{"formula": "orthorhombic CsMnFeAs2 (cesium manganese iron arsenide)", "sg": "Cccm", "xc": "r²SCAN", "highest magnetic moment on any atom [μ_B]": 3.90, "μ_0M_s [T]": 0.00, "energy by which FM order is favored over the best competing order [meV per magnetic atom]": -410.5}
{"formula": "tetragonal Ba2FeSbO6", "sg": "P4/mmm", "xc": "r²SCAN", "highest magnetic moment on any atom [μ_B]": 3.85, "μ_0M_s [T]": 0.00, "energy by which FM order is favored over the best competing order [meV per magnetic atom]": -152}
{"formula": "CaRhF7", "sg": "Imma", "xc": "r²SCAN", "remark": "the magnetic order is undecided", "highest magnetic moment on any atom [μ_B]": 0.97, "μ_0M_s [T]": 0.15, "energy by which FM order is favored over the best competing order [meV per magnetic atom]": 0.0}
{"formula": "orthorhombic EuYCo2O6 (europium yttrium cobalt oxide)", "sg": "Pmc2_1", "xc": "r²SCAN", "highest magnetic moment on any atom [μ_B]": 5.99, "μ_0M_s [T]": 0.00, "energy by which FM order is favored over the best competing order [meV per magnetic atom]": -6}
{"formula": "Mn2CuAl", "sg": "Fm-3m", "xc": "r²SCAN", "highest magnetic moment on any atom [μ_B]": 3.65, "μ_0M_s [T]": 0.00, "abs((N_↑ − N_↓)/(N_↑ + N_↓)) at EF [%]": 0.0, "energy by which FM order is favored over the best competing order [meV per magnetic atom]": -15}
{"formula": "LiCr2O4", "sg": "C2/c", "xc": "r2SCAN+U", "highest magnetic moment on any atom [μ_B]": 2.34, "μ_0M_s [T]": 0.00, "energy by which FM order is favored over the best competing order [meV per magnetic atom]": -7}
{"formula": "triclinic ZnFeO3 (zinc iron oxide)", "sg": "P-1", "xc": "r2SCAN+U", "highest magnetic moment on any atom [μ_B]": 3.29, "μ_0M_s [T]": 0.00, "energy by which FM order is favored over the best competing order [meV per magnetic atom]": -43}
{"formula": "hexagonal LiTi5Sb3 (lithium titanium antimonide)", "sg": "P6_3/mcm", "xc": "r²SCAN", "highest magnetic moment on any atom [μ_B]": 0.87, "μ_0M_s [T]": 0.05, "abs((N_↑ − N_↓)/(N_↑ + N_↓)) at EF [%]": 7, "energy by which FM order is favored over the best competing order [meV per magnetic atom]": -40}
{"formula": "tetragonal CeSF", "sg": "P4/nmm", "xc": "GGA-PBE", "highest magnetic moment on any atom [μ_B]": 0.90, "μ_0M_s [T]": 0.00, "abs((N_↑ − N_↓)/(N_↑ + N_↓)) at EF [%]": 0.0, "energy by which FM order is favored over the best competing order [meV per magnetic atom]": 0.0}
{"formula": "triclinic FeAuF5 (iron gold fluoride)", "sg": "P-1", "xc": "r2SCAN+U", "highest magnetic moment on any atom [μ_B]": 4.03, "μ_0M_s [T]": 0.00, "energy by which FM order is favored over the best competing order [meV per magnetic atom]": -26}
{"formula": "VFe2B2", "sg": "Pmmn", "xc": "GGA-PBE", "highest magnetic moment on any atom [μ_B]": 2.48, "μ_0M_s [T]": 1.15, "abs((N_↑ − N_↓)/(N_↑ + N_↓)) at EF [%]": 1, "energy by which FM order is favored over the best competing order [meV per magnetic atom]": 0.0}
{"formula": "hexagonal NiMn2S3 (nickel manganese sulfide)", "sg": "P6_3/mcm", "xc": "r2SCAN+rVV10", "highest magnetic moment on any atom [μ_B]": 4.22, "μ_0M_s [T]": 0.00, "energy by which FM order is favored over the best competing order [meV per magnetic atom]": -22}
{"formula": "orthorhombic Rb13O7 (rubidium oxide)", "sg": "Imm2", "xc": "r²SCAN", "highest magnetic moment on any atom [μ_B]": 0.38, "μ_0M_s [T]": 0.02, "abs((N_↑ − N_↓)/(N_↑ + N_↓)) at EF [%]": 97, "energy by which FM order is favored over the best competing order [meV per magnetic atom]": 2}
{"formula": "rhombohedral K3Mn2O8 (potassium manganese oxide)", "sg": "R-3m", "xc": "r²SCAN", "remark": "the magnetic order is undecided", "highest magnetic moment on any atom [μ_B]": 0.42, "μ_0M_s [T]": 0.06, "abs((N_↑ − N_↓)/(N_↑ + N_↓)) at EF [%]": 100, "energy by which FM order is favored over the best competing order [meV per magnetic atom]": 4}
{"formula": "MnGeP2", "sg": "I-42d", "xc": "r²SCAN", "highest magnetic moment on any atom [μ_B]": 3.91, "μ_0M_s [T]": 0.00, "energy by which FM order is favored over the best competing order [meV per magnetic atom]": -198}
{"formula": "monoclinic LiCuMnS2 (lithium copper manganese sulfide)", "sg": "P2/m", "xc": "HSE", "highest magnetic moment on any atom [μ_B]": 4.16, "μ_0M_s [T]": 0.00, "energy by which FM order is favored over the best competing order [meV per magnetic atom]": -150}
{"formula": "Ra3FeO5", "sg": "Ibam", "xc": "r²SCAN", "highest magnetic moment on any atom [μ_B]": 2.83, "μ_0M_s [T]": 0.00, "energy by which FM order is favored over the best competing order [meV per magnetic atom]": -2}
{"formula": "rhombohedral LiWCl6 (lithium tungsten chloride)", "sg": "R3", "xc": "r²SCAN", "remark": "the magnetic order is undecided", "highest magnetic moment on any atom [μ_B]": 0.59, "μ_0M_s [T]": 0.06, "energy by which FM order is favored over the best competing order [meV per magnetic atom]": 1}
{"formula": "Heusler Co2TiAl", "sg": "Fm-3m", "xc": "GGA-PBE", "highest magnetic moment on any atom [μ_B]": 0.63, "μ_0M_s [T]": 0.23, "abs((N_↑ − N_↓)/(N_↑ + N_↓)) at EF [%]": 99, "energy by which FM order is favored over the best competing order [meV per magnetic atom]": 14, "experiment": "ordered moment 0.35 μB (for Co), saturation moment per atom 0.177 μB (L2_1)"}
{"formula": "tetragonal ordered Cs0.5K0.5NiF3", "sg": "P4/mmm", "xc": "r²SCAN", "highest magnetic moment on any atom [μ_B]": 1.68, "μ_0M_s [T]": 0.00, "energy by which FM order is favored over the best competing order [meV per magnetic atom]": -97}
{"formula": "cubic VMnAs (vanadium manganese arsenide)", "sg": "F-43m", "xc": "r²SCAN", "highest magnetic moment on any atom [μ_B]": 2.81, "μ_0M_s [T]": 0.24, "abs((N_↑ − N_↓)/(N_↑ + N_↓)) at EF [%]": 79}
{"formula": "monoclinic Rb2BaCrI6 (rubidium barium chromium iodide)", "sg": "P2_1", "xc": "r2SCAN+rVV10", "highest magnetic moment on any atom [μ_B]": 3.71, "μ_0M_s [T]": 0.00, "energy by which FM order is favored over the best competing order [meV per magnetic atom]": -3}
{"formula": "K3Cu2O4", "sg": "Cmcm", "xc": "HSE", "highest magnetic moment on any atom [μ_B]": 0.68, "μ_0M_s [T]": 0.00, "energy by which FM order is favored over the best competing order [meV per magnetic atom]": -6}
{"formula": "orthorhombic Gd-Y-Au compound GdYAu", "sg": "Pnma", "xc": "r²SCAN", "highest magnetic moment on any atom [μ_B]": 7.16, "μ_0M_s [T]": 0.00, "abs((N_↑ − N_↓)/(N_↑ + N_↓)) at EF [%]": 0.0, "energy by which FM order is favored over the best competing order [meV per magnetic atom]": -27.8}
{"formula": "monoclinic NiF3 (nickel fluoride)", "sg": "C2/c", "xc": "r2SCAN+U", "highest magnetic moment on any atom [μ_B]": 1.03, "μ_0M_s [T]": 0.27, "energy by which FM order is favored over the best competing order [meV per magnetic atom]": 17}
{"formula": "monoclinic CuCr2S4 (copper chromium sulfide)", "sg": "C2/m", "xc": "GGA-PBE", "highest magnetic moment on any atom [μ_B]": 2.24, "μ_0M_s [T]": 0.00, "abs((N_↑ − N_↓)/(N_↑ + N_↓)) at EF [%]": 0.0, "energy by which FM order is favored over the best competing order [meV per magnetic atom]": -37, "experiment": "CuCr2S4 (spinel, Fd-3m): saturation moment per atom 0.654 μB (4 K)"}
{"formula": "double perovskite LiSr2OsO6", "xc": "r²SCAN", "highest magnetic moment on any atom [μ_B]": 0.44, "μ_0M_s [T]": 0.10, "abs((N_↑ − N_↓)/(N_↑ + N_↓)) at EF [%]": 99, "energy by which FM order is favored over the best competing order [meV per magnetic atom]": 14}
{"formula": "tetragonal Cu2FeSiSe4", "sg": "I-42m", "xc": "r²SCAN", "highest magnetic moment on any atom [μ_B]": 3.29, "μ_0M_s [T]": 0.00}
{"formula": "monoclinic VMn2B3 (vanadium manganese boride)", "sg": "C2/c", "xc": "r²SCAN", "highest magnetic moment on any atom [μ_B]": 2.32, "μ_0M_s [T]": 0.97, "abs((N_↑ − N_↓)/(N_↑ + N_↓)) at EF [%]": 39, "energy by which FM order is favored over the best competing order [meV per magnetic atom]": 12}
{"formula": "triclinic V3O5 (vanadium oxide)", "sg": "P-1", "xc": "r2SCAN+U", "highest magnetic moment on any atom [μ_B]": 1.53, "μ_0M_s [T]": 0.71, "energy by which FM order is favored over the best competing order [meV per magnetic atom]": 8, "experiment": "V3O5 (P2/c): ordered moment 0.67 μB (for V, 1.5 K, neutron powder diffraction)"}
{"formula": "K2NiOsO6", "sg": "Fm-3m", "xc": "r2SCAN+U", "highest magnetic moment on any atom [μ_B]": 1.74, "μ_0M_s [T]": 0.00, "energy by which FM order is favored over the best competing order [meV per magnetic atom]": -24}
{"formula": "triclinic La5Re2O11 (lanthanum rhenium oxide)", "sg": "P1", "xc": "r²SCAN", "highest magnetic moment on any atom [μ_B]": 0.22, "μ_0M_s [T]": 0.00, "energy by which FM order is favored over the best competing order [meV per magnetic atom]": -2}